Calculated properties

crystal	symmetry	functional	heat of formation [eV/atom]	measured
CsBrCl$_{2}$	Pnma	r2SCAN+rVV10	-1.33	-
NaOCN	R3m	PBE0	-0.96	formation enthalpy -405 kJ/mol (298.15 K, critically evaluated thermochemical data)
NaBaGe$_{3}$Te	Cmcm	r2SCAN+rVV10	-0.59	-
Li$_{2}$MnBr$_{4}$	I-4	r2SCAN+U	-1.51	-
CeCdN$_{2}$	P3m1	r2SCAN meta-GGA	-0.83	-
CsLaSnSe4	P21	r2SCAN+rVV10	-1.43	-
FeNiSb$_{4}$	P2/m	r2SCAN meta-GGA	-0.06	-
Zr5Si3P	P63/mcm	r2SCAN meta-GGA	-1.03	-
elpasolite (K$_{2}$NaAlF$_{6}$)	-	r2SCAN+rVV10	-3.52	-
ScGa$_{2}$O$_{3}$(BO$_{3}$)	P2$_{1}$/m	DFT (PBEsol)	-2.48	-
CuPt$_{3}$O$_{4}$	Pm-3n	r2SCAN meta-GGA	-0.44	-
YC	C2/m	r2SCAN+rVV10	-0.39	-
Tc$_{2}$FeP$_{4}$	Cm	r2SCAN meta-GGA	-0.48	-
ThVN$_{3}$	Pmc2$_{1}$	r2SCAN meta-GGA	-1.47	-
NaNi2O4	Pm	r2SCAN meta-GGA	-1.23	-
ZrZnIn2	P4/mmm	DFT (PBEsol)	-0.32	-
In$_{2}$O$_{2}$(CO$_{3}$)	Pnma	HSE06 hybrid DFT	-1.48	-
LiBe$_{2}$(BO$_{3}$)F$_{2}$	Ccc2	r2SCAN+rVV10	-3.02	-
BaRh2Al2	I4/mmm	DFT (PBE)	-0.66	-
In$_{2}$TeBr	R-3m	r2SCAN meta-GGA	-0.47	-
TiTc	Pm-3m	r2SCAN meta-GGA	-0.53	-
BiSbO2I2	P4mm	r2SCAN+rVV10	-1.00	-
ClO₃STl	P3̄m1	r2SCAN meta-GGA	-1.15	-
Li$_{2}$AuI$_{3}$	C222	r2SCAN+rVV10	-0.90	-